Relaxed structures from a DFT study of interstitial N in Sb2S3 (Pnma)

They can include metastable forms and reference structures, such as a clean host or a free molecule. Learned potentials proposed many of the starting structures, and made any amorphous part.

A periodic cell (NS72Sb48, charge +5), relaxed in r2SCAN+rVV10:
121
Lattice="0 11.4668 -11.2231 0 -11.4668 -11.2231 -11.522 0 -11.2231" pbc="T T T"
Sb -9.544 -1.112 -28.23
Sb -11.518 -4.583 -27.384
S -7.63 1.428 -27.065
S -11.476 1.514 -27.013
S -7.556 -2.266 -26.509
Sb -9.56 2.583 -25.833
S -9.451 -5.187 -25.598
S -9.769 6.292 -25.58
S -9.506 0.592 -24.233
S -5.742 0.556 -24.218
Sb -5.717 -3.155 -24.018
Sb -9.419 -3.117 -24.012
S -7.611 3.529 -23.407
S -11.35 -4.206 -22.895
S -7.85 7.267 -22.885
S -7.558 -4.311 -22.778
Sb -11.465 1.155 -22.498
Sb -7.653 1.187 -22.462
Sb -3.839 1.166 -22.471
Sb -5.844 4.455 -21.802
Sb -9.548 -6.843 -21.606
Sb -9.645 4.622 -21.607
S -9.52 -1.447 -21.489
S -9.687 10.011 -21.481
S -5.717 -1.44 -21.424
S -1.976 -1.449 -21.422
S -9.634 2.305 -20.751
S -9.564 -9.16 -20.744
S -5.736 2.316 -20.662
S -1.943 2.318 -20.658
Sb -11.502 -2.602 -20.239
Sb -3.849 -2.639 -20.237
Sb -7.647 -2.548 -20.191
Sb -7.691 8.868 -20.23
S -3.835 -6.253 -19.975
S -11.438 -6.231 -19.97
S -7.756 5.231 -19.97
S -7.622 -6.251 -19.929
S -3.836 5.785 -19.939
S -11.41 -0.526 -18.717
S -7.652 -0.524 -18.651
S -0.039 -0.518 -18.655
S -7.78 10.95 -18.721
S -3.843 -0.624 -18.602
Sb -7.663 3.18 -18.465
Sb -0.012 3.188 -18.46
Sb -7.663 -8.29 -18.398
S -5.604 8.189 -18.21
Sb -3.839 2.713 -17.914
S -9.515 -3.477 -17.782
S -5.797 -3.499 -17.768
S -1.892 -3.494 -17.784
S -9.691 7.999 -17.799
S -5.67 4.307 -17.329
S -2.011 4.308 -17.329
S -9.581 -7.176 -17.162
S -9.614 4.282 -17.165
S -5.751 -7.162 -17.149
S -1.917 -7.166 -17.148
Sb -9.648 -1.118 -16.997
Sb -5.743 -1.19 -16.89
Sb -1.939 -1.19 -16.891
Sb -5.747 10.359 -16.928
Sb -7.735 -4.578 -16.138
Sb -7.724 6.874 -16.078
Sb -11.516 -4.599 -16.047
Sb -3.866 -4.608 -16.023
Sb -3.843 6.887 -16.038
S -3.837 -10.048 -15.822
S -7.728 1.508 -15.783
S -3.842 1.421 -15.736
S -3.84 9.253 -15.276
S -3.844 -2.313 -15.061
S -0.019 -2.363 -14.958
S -7.673 -2.355 -14.945
Sb -5.737 -8.927 -14.588
Sb -1.939 -8.928 -14.59
Sb -9.644 2.587 -14.618
S -5.7 6.276 -14.362
S -1.944 -5.259 -14.266
Sb -5.867 2.568 -14.344
Sb -1.815 2.571 -14.343
S -1.992 6.282 -14.344
S -5.721 -5.257 -14.241
Sb -6.025 -3.083 -13.116
Sb -1.659 -3.093 -13.122
S -1.932 -10.909 -12.991
S -5.771 0.473 -13.024
S -1.912 0.471 -13.028
S -9.697 0.591 -13.011
Sb -9.786 -3.094 -12.755
Sb -1.968 8.325 -12.766
S -7.655 3.393 -12.326
S -3.837 3.365 -12.274
S -0.024 3.389 -12.333
S -3.837 -7.988 -12.182
S -0.063 -7.935 -12.175
S -3.844 7.17 -11.533
S -0.126 7.157 -11.54
S -3.849 -4.552 -11.327
Sb -7.744 1.16 -11.272
Sb -0.019 -10.277 -11.235
Sb -3.842 1.128 -11.214
Sb -1.824 -7.004 -10.566
Sb -5.743 4.523 -10.477
Sb -1.934 4.518 -10.475
S -5.71 -1.576 -10.188
S -1.962 -1.579 -10.188
N -3.843 -4.404 -9.71
S -1.921 2.246 -9.519
S -5.757 2.251 -9.517
Sb -0.042 8.916 -8.949
Sb -3.836 -2.317 -8.664
S -0.048 5.214 -8.706
S -3.836 -0.221 -7.451
Sb -3.837 3.218 -7.201
Sb -0.011 3.171 -7.182
S -2.07 -3.278 -6.99
Sb -1.909 -1.114 -5.7
S -0.046 1.423 -4.62
S -0.128 -2.263 -4.051

A periodic cell (NS72Sb48, charge -2, atomic moments summing to 0.7 μB), relaxed in r2SCAN+rVV10:
121
Lattice="0 11.4668 -11.2231 0 -11.4668 -11.2231 -11.522 0 -11.2231" pbc="T T T"
S -11.509 -0.526 -29.84
Sb -9.441 -1.145 -28.136
Sb -11.447 -4.574 -27.259
S -11.518 1.449 -27.037
S -7.694 1.448 -27.037
S -7.651 -2.297 -26.323
Sb -9.58 2.56 -25.825
S -9.634 6.234 -25.591
S -9.571 -5.196 -25.534
S -9.597 0.547 -24.263
S -5.774 0.483 -24.205
Sb -5.675 -3.212 -24.123
Sb -9.418 -3.09 -24.069
S -11.44 -8.02 -23.496
S -7.7 3.445 -23.452
S -11.384 -4.222 -22.878
S -7.59 -4.303 -22.797
S -7.777 7.165 -22.794
Sb -7.712 1.106 -22.515
Sb -11.514 1.164 -22.469
Sb -3.792 1.269 -22.353
Sb -9.52 -6.967 -21.794
Sb -5.838 4.502 -21.796
S -9.383 -1.385 -21.596
Sb -9.641 4.555 -21.637
S -1.923 -1.463 -21.397
S -5.684 -1.421 -21.425
S -9.687 10.044 -21.426
S -9.582 -9.167 -20.681
S -9.646 2.264 -20.711
S -5.782 2.301 -20.684
S -1.921 2.377 -20.691
Sb -7.667 -2.531 -20.319
Sb -7.7 8.933 -20.322
Sb -3.825 -2.55 -20.136
S -7.632 -6.275 -19.945
S -3.812 -6.287 -19.919
S -11.416 -6.248 -19.851
S -7.728 5.193 -19.946
S -3.948 5.22 -19.855
S -7.696 -0.536 -18.655
S -7.669 10.93 -18.656
S -3.856 -0.527 -18.613
Sb -7.646 -8.292 -18.397
Sb -3.837 3.117 -18.436
Sb 0 3.114 -18.434
Sb -7.715 3.174 -18.403
S -9.606 -3.454 -17.828
S -5.741 -3.455 -17.777
S -1.922 -3.438 -17.833
S -9.625 8.015 -17.779
S -5.757 8.015 -17.839
S -9.585 -7.204 -17.18
S -1.922 4.237 -17.191
S -5.78 4.262 -17.18
S -5.736 -7.17 -17.139
S -1.922 -7.161 -17.116
S -9.625 4.298 -17.139
Sb -1.919 -1.161 -16.934
Sb -9.776 -1.137 -16.947
Sb -5.922 -1.149 -16.913
Sb -5.586 10.328 -16.95
Sb -3.815 6.944 -16.182
Sb -7.755 -4.546 -16.116
Sb -7.598 6.926 -16.126
Sb -3.921 -4.577 -16.03
S -7.668 1.448 -15.813
S -3.846 1.446 -15.815
S -3.828 -9.983 -15.713
S -11.517 -2.303 -15.11
S -7.712 -2.3 -15.093
S -3.847 9.165 -15.113
S -3.804 -2.317 -14.994
S -0.037 -2.317 -14.994
Sb -5.781 2.558 -14.605
Sb -1.922 2.538 -14.518
Sb -5.738 -8.927 -14.391
Sb -1.921 -8.899 -14.432
Sb -9.625 2.541 -14.395
S -5.732 6.228 -14.37
S -1.925 6.243 -14.38
S -5.792 -5.199 -14.302
S -1.921 -5.237 -14.28
Sb -1.922 -3.043 -13.173
S -9.589 0.483 -12.982
S -5.768 0.549 -13.036
S -1.919 0.501 -13.038
S -1.92 -10.9 -12.917
Sb -9.696 -3.206 -12.897
Sb -1.925 8.233 -12.872
Sb -5.945 -3.088 -12.829
S -3.92 -8.019 -12.273
S -7.661 3.442 -12.225
S -3.82 3.416 -12.244
S -0.022 3.418 -12.244
S -3.974 -4.223 -11.649
S -3.817 7.15 -11.563
S -0.033 7.15 -11.566
Sb -7.647 1.101 -11.29
Sb -3.84 1.166 -11.241
Sb -0.039 -10.201 -11.135
Sb -1.92 4.523 -10.491
S -5.982 -1.389 -10.37
Sb -5.722 4.554 -10.413
Sb -1.918 -6.365 -10.16
S -1.915 -1.385 -10.203
N -1.913 -4.28 -9.57
S -5.716 2.261 -9.488
S -1.921 2.251 -9.507
Sb -3.626 -3.038 -9.398
Sb -0.197 -3.032 -9.411
Sb -0.019 8.914 -8.912
S -0.029 5.177 -8.697
S -3.835 -0.514 -7.451
S -0.002 -0.513 -7.451
Sb -3.829 3.163 -7.127
Sb -0.012 3.163 -7.121
S -1.923 -3.405 -6.625
Sb -1.918 -1.021 -5.871
Sb -0.021 -4.521 -4.963
S -0.011 1.485 -4.491

A periodic cell (NS72Sb48, atomic moments summing to 0.7 μB), relaxed in r2SCAN+rVV10 with forces of up to 0.23 eV/Å left:
121
Lattice="0 11.4668 -11.2231 0 -11.4668 -11.2231 -11.522 0 -11.2231" pbc="T T T"
S -11.506 -0.544 -29.811
Sb -9.599 -1.184 -28.068
Sb -11.519 -4.569 -27.292
S -7.686 1.475 -27.025
S -7.669 -2.301 -26.313
Sb -9.631 2.566 -25.771
S -9.598 -5.208 -25.545
S -9.609 6.248 -25.543
S -5.833 0.503 -24.29
S -9.603 0.539 -24.223
Sb -9.596 -3.177 -24.03
Sb -5.763 -3.206 -24.016
S -7.67 3.444 -23.446
S -11.515 -4.269 -22.776
S -7.69 -4.292 -22.758
S -11.517 7.161 -22.757
S -7.678 7.174 -22.756
Sb -11.487 -10.419 -22.538
Sb -3.875 1.04 -22.522
Sb -7.699 1.168 -22.485
Sb -9.603 -6.934 -21.711
Sb -5.75 4.522 -21.712
Sb -9.593 4.561 -21.681
S -5.766 -1.459 -21.383
S -1.921 -1.525 -21.399
S -9.6 -1.429 -21.393
S -9.602 10.012 -21.383
S -9.67 -9.193 -20.702
S -1.911 1.502 -20.68
S -9.6 2.286 -20.714
S -5.705 2.268 -20.696
N -1.887 3.072 -20.232
Sb -3.861 -2.572 -20.099
Sb -7.696 -2.545 -20.123
Sb -11.503 8.896 -20.1
Sb -7.672 8.924 -20.123
S -7.699 -6.267 -19.953
S -3.847 -6.259 -19.934
S -11.443 -6.086 -19.903
S -11.518 5.21 -19.932
S -7.665 5.198 -19.95
S -3.911 5.364 -19.906
S -7.684 -0.524 -18.6
S -3.857 -0.541 -18.591
S -7.682 10.944 -18.6
Sb -3.771 3.309 -18.467
Sb -0.091 3.312 -18.498
Sb -7.723 -8.268 -18.395
Sb -11.518 3.19 -18.416
Sb -7.65 3.192 -18.408
S -9.613 -3.432 -17.837
S -5.773 -3.449 -17.835
S -1.922 -3.445 -17.835
S -9.593 8.016 -17.83
S -5.753 8.035 -17.838
S -9.596 -7.16 -17.133
S -5.774 -7.178 -17.149
S -1.924 -7.191 -17.142
S -9.595 4.282 -17.149
S -5.763 4.302 -17.14
S -1.925 4.364 -17.1
Sb -9.603 -1.17 -16.843
Sb -5.767 -1.185 -16.847
Sb -1.921 -1.181 -16.845
Sb -5.762 10.297 -16.845
Sb -7.701 -4.569 -16.078
Sb -3.849 -4.57 -16.069
Sb -7.668 6.898 -16.075
Sb -3.84 6.914 -16.07
S -3.846 -10.024 -15.778
S -3.842 1.445 -15.783
S -0.007 1.439 -15.781
S -7.681 1.473 -15.799
S -7.694 -2.299 -15.091
S -3.845 -2.301 -15.09
S 0 -2.301 -15.09
S -3.84 9.179 -15.081
Sb -5.778 -8.917 -14.543
Sb -1.925 -8.938 -14.503
Sb -1.922 2.527 -14.511
Sb -9.594 2.552 -14.546
Sb -5.742 2.563 -14.539
S -5.77 -5.211 -14.322
S -1.924 -5.219 -14.321
S -5.757 6.245 -14.317
S -1.922 6.246 -14.319
S -9.534 0.503 -13.07
S -1.925 -11.02 -13.036
S -5.769 0.538 -12.995
S -1.925 0.506 -12.994
Sb -9.602 -3.203 -12.794
Sb -5.772 -3.181 -12.807
Sb -1.925 -3.185 -12.812
Sb -1.922 8.256 -12.793
S -7.696 3.445 -12.226
S -3.841 3.442 -12.226
S -0.003 3.442 -12.227
S -3.723 -8.095 -12.07
S -0.114 -8.092 -12.091
S -3.853 -4.272 -11.551
S -3.846 7.16 -11.531
Sb -7.67 1.174 -11.254
Sb -3.837 1.175 -11.239
Sb -0.01 1.174 -11.245
Sb -5.765 4.562 -10.462
Sb -1.918 4.554 -10.472
Sb -1.917 -6.731 -10.33
S -5.771 -1.429 -10.171
S -1.922 -1.429 -10.176
S -5.767 2.287 -9.495
S -1.923 2.292 -9.478
Sb -3.842 -2.514 -8.905
Sb -0.003 -2.516 -8.904
S -3.841 -0.503 -7.376
S -0.003 -0.504 -7.374
Sb -3.85 3.191 -7.188
S -1.924 -3.428 -6.614
Sb -1.923 -1.167 -5.619
Sb -0.005 -4.554 -4.851
S -0.005 1.445 -4.554
S -0.004 -2.289 -3.86

A periodic cell (NS72Sb48, charge +2, atomic moments summing to 0.7 μB), relaxed in r2SCAN+rVV10:
121
Lattice="0 11.4668 -11.2231 0 -11.4668 -11.2231 -11.522 0 -11.2231" pbc="T T T"
Sb -9.569 -1.149 -28.078
Sb -11.511 -4.558 -27.289
S -7.671 1.45 -27.004
S -7.67 -2.282 -26.3
Sb -9.581 2.551 -25.726
S -9.562 -5.201 -25.526
S -9.711 6.249 -25.511
S -9.567 0.524 -24.188
S -5.774 0.533 -24.193
Sb -9.531 -3.165 -24.003
Sb -5.759 -3.191 -23.988
S -7.718 3.455 -23.46
S -11.509 -8.032 -23.413
S -7.8 7.231 -22.792
S -11.453 -4.26 -22.748
S -7.645 -4.296 -22.729
Sb -7.654 1.197 -22.455
Sb -11.484 1.153 -22.435
Sb -3.853 1.198 -22.415
Sb -5.818 4.617 -21.816
Sb -9.565 -6.878 -21.564
Sb -9.616 4.594 -21.625
S -9.58 -1.435 -21.39
S -5.755 -1.427 -21.361
S -9.655 10.032 -21.384
S -1.966 -1.429 -21.342
S -9.577 -9.182 -20.68
S -9.624 2.312 -20.689
S -1.94 2.296 -20.695
S -5.704 2.431 -20.709
Sb -11.515 -2.574 -20.154
S -3.853 5.66 -20.226
Sb -7.688 8.922 -20.151
Sb -3.861 -2.571 -20.127
Sb -7.678 -2.519 -20.109
S -7.697 5.245 -19.962
S -11.495 -6.261 -19.929
S -7.663 -6.255 -19.875
S -3.842 -6.252 -19.897
S -11.469 -0.53 -18.601
S -7.682 -0.506 -18.578
S -0.022 -0.518 -18.56
S -7.72 10.955 -18.616
S -3.868 -0.567 -18.537
Sb -11.509 3.191 -18.364
Sb -7.636 3.209 -18.447
Sb -0.022 3.181 -18.397
Sb -7.685 -8.299 -18.339
Sb -3.831 2.793 -17.861
S -5.766 8.086 -17.871
S -1.923 -3.457 -17.768
S -9.63 8.023 -17.783
S -9.556 -3.455 -17.735
S -5.802 -3.47 -17.741
S -5.68 4.336 -17.241
S -1.976 4.316 -17.204
S -9.623 -7.18 -17.126
S -5.769 -7.166 -17.108
S -1.913 -7.163 -17.114
S -9.566 4.294 -17.149
Sb -9.669 -1.132 -16.889
Sb -5.747 -1.177 -16.825
Sb -1.902 -1.193 -16.781
Sb -5.774 10.349 -16.843
Sb -3.871 6.933 -16.087
Sb -7.726 -4.58 -16.044
Sb -3.834 -4.568 -16.021
Sb -7.706 6.917 -16.041
S -3.837 -9.989 -15.734
S -7.685 1.501 -15.738
S -3.851 1.46 -15.701
S -0.002 1.484 -15.725
S -3.851 9.218 -15.124
S -3.855 -2.304 -15.024
S 0 -2.307 -15.02
S -7.661 -2.366 -14.891
Sb -5.768 -8.906 -14.482
Sb -1.912 -8.911 -14.491
Sb -9.619 2.55 -14.542
S -1.913 -5.201 -14.259
Sb -5.869 2.594 -14.301
Sb -1.825 2.58 -14.312
S -5.741 6.271 -14.317
S -1.974 6.266 -14.308
S -5.742 -5.249 -14.248
S -1.92 -10.933 -12.959
Sb -5.975 -3.139 -12.951
S -9.639 0.537 -12.978
S -5.753 0.503 -12.965
S -1.937 0.501 -12.958
Sb -9.739 -3.158 -12.776
Sb -1.789 -3.138 -12.828
Sb -1.968 8.274 -12.762
S -7.654 3.396 -12.254
S -0.033 3.398 -12.26
S -3.83 -8.025 -12.247
S -3.849 3.402 -12.183
S -3.719 -4.502 -11.561
S -3.864 7.168 -11.482
S -0.09 7.17 -11.486
Sb -0.021 -10.326 -11.213
Sb -7.728 1.146 -11.211
Sb -3.853 1.157 -11.139
Sb -1.801 -6.998 -10.59
Sb -5.737 4.544 -10.407
Sb -1.936 4.557 -10.395
S -5.763 -1.531 -10.177
S -1.919 -1.483 -10.117
N -3.441 -4.419 -9.904
S -5.766 2.268 -9.445
S -1.922 2.275 -9.442
Sb -0.025 8.938 -8.877
Sb -3.826 -2.446 -8.694
S -0.013 5.224 -8.671
S -3.858 -0.303 -7.286
Sb -3.838 3.186 -7.123
S -1.967 -3.362 -6.687
Sb -1.971 -1.131 -5.588
Sb -0.016 -4.568 -4.785
S -0.005 1.438 -4.57
S -0.059 -2.283 -3.867

A periodic cell (NS72Sb48, charge +4, atomic moments summing to 0.6 μB), relaxed in r2SCAN+rVV10:
121
Lattice="0 11.4668 -11.2231 0 -11.4668 -11.2231 -11.522 0 -11.2231" pbc="T T T"
Sb -9.566 -1.154 -28.139
S -7.651 1.42 -27.029
S -11.494 1.483 -26.956
S -7.57 -2.291 -26.453
Sb -9.568 2.563 -25.778
S -9.477 -5.202 -25.536
S -9.779 6.277 -25.538
S -9.524 0.563 -24.189
S -5.758 0.551 -24.177
Sb -5.727 -3.165 -23.973
Sb -9.455 -3.128 -23.977
S -7.66 3.51 -23.401
S -11.371 -4.232 -22.822
S -7.861 7.241 -22.833
S -7.58 -4.304 -22.735
Sb -11.466 1.159 -22.443
Sb -7.656 1.202 -22.438
Sb -3.847 1.211 -22.407
Sb -5.855 4.562 -21.806
Sb -9.57 -6.855 -21.56
Sb -9.644 4.612 -21.577
S -9.534 -1.447 -21.439
S -5.729 -1.425 -21.374
S -1.981 -1.434 -21.362
S -9.696 10.003 -21.428
S -9.576 -9.17 -20.698
S -9.633 2.311 -20.688
S -5.719 2.406 -20.667
S -1.958 2.353 -20.659
Sb -11.506 -2.58 -20.16
Sb -3.861 -2.603 -20.168
Sb -7.704 8.866 -20.163
Sb -7.659 -2.534 -20.14
S -3.883 5.791 -20.032
S -7.646 -6.252 -19.882
S -3.843 -6.252 -19.921
S -11.466 -6.239 -19.925
S -7.737 5.234 -19.937
S -11.42 -0.514 -18.656
S -7.792 10.944 -18.669
S -7.657 -0.525 -18.593
S -0.038 -0.532 -18.58
S -3.856 -0.616 -18.527
Sb -7.68 -8.298 -18.357
Sb -7.648 3.189 -18.432
Sb -0.022 3.189 -18.415
S -5.606 8.168 -18.178
Sb -3.838 2.74 -17.865
S -9.684 7.98 -17.765
S -9.537 -3.467 -17.75
S -5.807 -3.496 -17.718
S -1.914 -3.496 -17.722
S -5.677 4.296 -17.239
S -1.994 4.293 -17.23
S -9.606 -7.19 -17.122
S -5.769 -7.165 -17.111
S -1.921 -7.161 -17.106
S -9.589 4.273 -17.128
Sb -9.648 -1.119 -16.935
Sb -5.779 10.351 -16.921
Sb -5.746 -1.196 -16.812
Sb -1.925 -1.205 -16.791
Sb -7.72 -4.572 -16.094
Sb -0.046 -4.577 -16.084
Sb -11.512 -4.604 -16.012
Sb -3.877 -4.609 -15.96
Sb -7.767 6.856 -16.039
Sb -3.857 6.87 -15.985
S -3.845 -10.044 -15.773
S -3.839 1.424 -15.691
S -7.718 1.483 -15.733
S -3.852 9.237 -15.232
S -3.859 -2.315 -15.001
S -7.683 -2.368 -14.901
S -0.024 -2.356 -14.942
Sb -9.638 2.564 -14.559
Sb -5.758 -8.934 -14.532
Sb -1.935 -8.933 -14.527
Sb -5.874 2.559 -14.303
Sb -1.821 2.565 -14.311
S -5.713 6.266 -14.309
S -1.994 6.27 -14.297
S -5.751 -5.261 -14.208
S -1.958 -5.236 -14.207
S -1.94 -10.921 -12.953
Sb -6.006 -3.109 -13
S -5.763 0.47 -12.969
S -1.922 0.484 -12.965
S -9.686 0.569 -12.961
Sb -1.721 -3.109 -12.928
Sb -9.789 -3.119 -12.729
Sb -1.988 8.313 -12.731
S -7.658 3.384 -12.272
S -0.024 3.392 -12.275
S -3.841 -7.983 -12.199
S -0.04 -7.972 -12.169
S -3.846 3.376 -12.21
S -3.858 7.171 -11.48
S -0.14 7.159 -11.499
S -3.787 -4.396 -11.399
Sb -0.039 -10.288 -11.206
Sb -3.852 1.137 -11.155
Sb -7.746 1.151 -11.216
Sb -1.831 -6.964 -10.581
Sb -5.749 4.526 -10.426
Sb -1.937 4.53 -10.421
S -5.73 -1.574 -10.148
S -1.949 -1.535 -10.137
N -3.742 -4.309 -9.73
S -5.767 2.257 -9.458
S -1.92 2.258 -9.46
Sb -0.052 8.92 -8.894
Sb -3.837 -2.355 -8.651
S -0.044 5.223 -8.66
S -3.858 -0.249 -7.413
Sb -3.841 3.215 -7.144
Sb -0.006 3.184 -7.138
S -2.079 -3.286 -6.947
Sb -1.94 -1.127 -5.65
S -0.035 1.423 -4.577
S -0.141 -2.274 -3.998

A periodic cell (NS36Sb24, charge -3), relaxed in r2SCAN+rVV10 with forces of up to 0.13 eV/Å left:
61
Lattice="0 0 -11.2231 0 -11.4668 0 -11.522 0 0" pbc="T T T"
Sb -11.478 -10.176 -11.183
Sb -7.707 -10.185 -11.179
Sb -5.691 -6.956 -10.589
Sb -1.979 -6.959 -10.609
Sb -9.585 -6.673 -10.406
S -1.483 -1.358 -10.171
S -6.191 -1.417 -10.135
S -9.61 -1.458 -9.936
S -9.593 -9.143 -9.516
Sb -3.832 -2.285 -9.483
S -5.816 -9.122 -9.432
S -1.839 -9.114 -9.423
S -3.832 -6.238 -8.771
Sb -11.447 -2.686 -8.766
S -11.456 -6.205 -8.663
S -7.702 -6.226 -8.67
Sb -7.794 -2.71 -8.738
S -3.846 -0.457 -7.582
Sb -3.81 -8.276 -7.318
S -7.672 -0.553 -7.304
S -0.06 -0.543 -7.297
Sb -7.666 -8.255 -7.216
Sb -11.476 -8.244 -7.237
S -5.683 -3.476 -6.568
S -2.017 -3.492 -6.559
S -9.623 -3.391 -6.56
S -5.724 -7.201 -5.956
S -1.901 -7.204 -5.962
S -9.562 -7.189 -5.855
Sb -5.793 -1.196 -5.755
Sb -1.969 -1.19 -5.785
Sb -9.643 -1.226 -5.42
Sb -7.584 -4.564 -4.73
Sb -0.125 -4.556 -4.731
S -3.864 -9.981 -4.594
S -7.685 -10.008 -4.521
S -0.029 -9.995 -4.525
Sb -3.852 -4.643 -4.504
S -7.66 -2.22 -3.901
S -0.055 -2.228 -3.867
S -3.854 -2.352 -3.54
Sb -5.758 -8.832 -3.369
Sb -1.964 -8.832 -3.359
Sb -9.62 -8.891 -3.295
S -5.86 -5.209 -2.992
S -1.856 -5.23 -3.007
S -9.598 -5.14 -3.021
S -1.903 -10.953 -1.86
S -5.77 -10.946 -1.856
S -9.596 -10.917 -1.739
Sb -9.599 -3.273 -1.3
Sb -2.154 -2.642 -1.258
Sb -5.513 -2.675 -1.242
S -0.023 -7.976 -1.062
S -7.648 -7.981 -1.045
S -3.826 -7.969 -1.006
S -3.826 -4.385 -0.409
N -3.847 -1.538 -0.375
Sb -3.837 -10.795 -0.264
S -7.79 -4.358 -0.053
S -11.425 -4.345 -0.083

A periodic cell (NS72Sb48, charge -3), relaxed in r2SCAN+rVV10:
121
Lattice="0 11.4668 -11.2231 0 -11.4668 -11.2231 -11.522 0 -11.2231" pbc="T T T"
Sb -11.497 3.165 -29.571
Sb -9.611 -1.217 -27.965
S -7.668 1.428 -27.045
S -7.632 -2.251 -26.45
S -11.513 -2.284 -26.258
Sb -9.569 2.559 -25.772
S -9.556 -5.195 -25.542
S -9.663 6.273 -25.544
S -5.726 0.544 -24.269
S -9.555 0.529 -24.242
Sb -5.729 -3.227 -24.118
Sb -9.537 -3.241 -23.92
S -7.64 3.461 -23.483
S -7.551 -4.32 -22.76
S -11.254 -4.334 -22.588
Sb -7.64 1.172 -22.562
S -7.964 7.123 -22.585
Sb -3.841 1.196 -22.475
Sb -11.435 1.25 -22.378
Sb -9.63 -6.825 -21.669
Sb -9.572 4.649 -21.664
Sb -5.754 4.559 -21.728
S -5.699 -1.403 -21.377
S -1.995 -1.408 -21.383
S -9.398 -1.433 -21.33
S -9.817 10.031 -21.331
S -9.618 -9.182 -20.746
S -9.591 2.288 -20.744
S -5.746 2.308 -20.722
S -1.939 2.315 -20.723
Sb -11.225 -2.723 -20.153
Sb -7.993 8.754 -20.135
S -7.722 -6.201 -19.963
Sb -7.522 -2.523 -20.043
Sb -3.845 -2.479 -20.038
Sb -0.168 -2.523 -20.043
S -11.48 5.271 -19.961
S -11.512 -6.297 -19.93
S -7.697 5.168 -19.925
S -3.845 5.228 -19.942
S -11.43 -0.575 -18.66
S -7.797 10.895 -18.659
Sb -7.66 -8.255 -18.552
S -7.585 -0.521 -18.52
S -3.847 -0.51 -18.517
S -0.113 -0.518 -18.524
Sb -3.837 3.188 -18.471
Sb -7.709 3.161 -18.349
S -5.758 7.999 -18.017
S -9.506 -3.432 -17.804
S -9.712 8.034 -17.803
S -5.71 -3.449 -17.707
S -1.984 -3.448 -17.709
S -5.747 -7.202 -17.236
S -1.936 -7.198 -17.239
S -5.77 4.274 -17.163
S -1.913 4.278 -17.162
S -9.623 -7.182 -17.129
S -9.577 4.282 -17.124
Sb -5.774 10.298 -17.144
Sb -9.621 -1.205 -16.768
Sb -1.906 -1.194 -16.765
Sb -5.812 -1.208 -16.732
Sb -3.846 6.977 -16.256
Sb -11.486 -4.534 -16.174
Sb -7.733 6.926 -16.166
S -3.847 -10.046 -15.861
Sb -7.561 -4.61 -15.917
Sb -0.14 -4.605 -15.914
S -7.688 1.458 -15.754
S -3.843 1.502 -15.799
S -0.001 1.465 -15.759
Sb -3.847 -4.688 -15.687
S -3.848 9.187 -15.223
S -7.699 -2.284 -15.041
S -3.853 -2.353 -14.796
Sb -5.756 -8.907 -14.626
Sb -1.94 -8.908 -14.62
Sb -9.647 2.557 -14.543
Sb -5.751 2.589 -14.524
Sb -1.94 2.59 -14.511
S -5.771 6.278 -14.445
S -1.921 6.278 -14.446
S -5.824 -5.264 -14.173
S -1.871 -5.261 -14.169
S -5.785 0.47 -13.09
S -1.885 0.466 -13.089
S -1.96 -10.924 -13.045
S -9.653 0.528 -13.015
Sb -1.973 8.241 -12.895
Sb -9.688 -3.252 -12.682
Sb -5.534 -2.674 -12.45
Sb -2.17 -2.667 -12.445
S -0.047 -8.005 -12.265
S -7.684 3.438 -12.303
S -3.84 3.435 -12.257
S -0.005 3.429 -12.302
S -3.845 -7.991 -12.229
S -3.85 -4.405 -11.603
N -3.853 -1.554 -11.588
S -3.848 7.17 -11.604
Sb -3.838 0.64 -11.495
S -0.15 7.141 -11.534
Sb -0.044 -10.294 -11.337
Sb -7.764 1.259 -11.155
Sb -5.705 4.486 -10.612
Sb -1.983 4.474 -10.62
Sb -1.929 -6.9 -10.504
S -6.253 -1.473 -10.18
S -1.451 -1.473 -10.177
Sb -3.857 -2.331 -9.48
S -5.862 2.306 -9.459
S -1.821 2.302 -9.45
S -3.844 5.177 -8.823
S -3.855 -0.438 -7.689
Sb -3.835 3.171 -7.293
Sb -0.017 3.217 -7.335
S -1.945 -3.47 -6.792
Sb -1.922 -1.177 -5.904
S -0.026 1.432 -4.595
S -0.07 -2.245 -4.011

A periodic cell (NS36Sb24, charge -3), relaxed in r2SCAN+rVV10 with forces of up to 0.19 eV/Å left:
61
Lattice="0 0 -11.2231 0 -11.4668 0 -11.522 0 0" pbc="T T T"
Sb -7.768 -10.269 -11.132
Sb -11.484 -10.217 -11.143
S -6.936 -4.458 -10.989
Sb -9.443 -6.588 -10.648
Sb -5.667 -7.048 -10.467
Sb -1.879 -6.766 -10.432
S -9.57 -1.551 -10.285
S -1.918 -1.45 -10.308
S -5.777 -1.402 -10.242
S -9.642 -9.256 -9.52
S -1.87 -9.168 -9.476
S -5.728 -9.308 -9.409
Sb -3.81 -2.608 -9.046
Sb -0.001 -2.59 -8.963
Sb -7.632 -2.566 -8.87
S -7.663 -6.35 -8.767
S -3.783 -6.279 -8.675
S -0.03 -6.127 -8.668
S -7.712 -0.457 -7.503
S -3.798 -0.526 -7.529
S -0.056 -0.516 -7.55
Sb -11.503 -8.213 -7.31
Sb -7.686 -8.386 -7.228
Sb -3.773 -8.347 -7.197
S -9.678 -3.403 -6.789
S -5.737 -3.39 -6.812
S -1.922 -3.447 -6.692
S -9.548 -7.208 -5.98
S -5.761 -7.237 -6.014
S -1.889 -7.235 -5.915
Sb -5.767 -1.127 -5.786
Sb -1.958 -1.164 -5.728
Sb -9.652 -1.149 -5.747
Sb -7.691 -4.554 -4.908
Sb -0.027 -4.493 -4.9
Sb -3.897 -4.5 -4.814
S -11.507 -10.06 -4.55
S -7.697 -10.08 -4.608
S -3.902 -10.052 -4.629
S -7.717 -2.187 -4.182
S -11.511 -2.224 -3.99
S -3.875 -2.185 -4.029
Sb -5.771 -8.977 -3.365
Sb -9.63 -8.976 -3.276
Sb -1.907 -8.981 -3.214
S -9.522 -5.179 -3.212
S -1.966 -5.177 -3.182
S -5.89 -5.014 -3.111
S -1.966 -11.048 -1.829
S -5.784 -10.941 -1.784
S -9.55 -10.969 -1.744
Sb -6.196 -2.871 -1.511
Sb -9.361 -3.274 -1.399
Sb -1.937 -3.237 -1.409
S -0.04 -8.096 -1.194
S -3.795 -8.08 -1.083
S -7.648 -7.997 -0.965
S -0.063 -4.402 -0.31
Sb -3.815 -10.36 -0.115
N -8.583 -4.721 -0.074
S -3.591 -4.439 -0.117
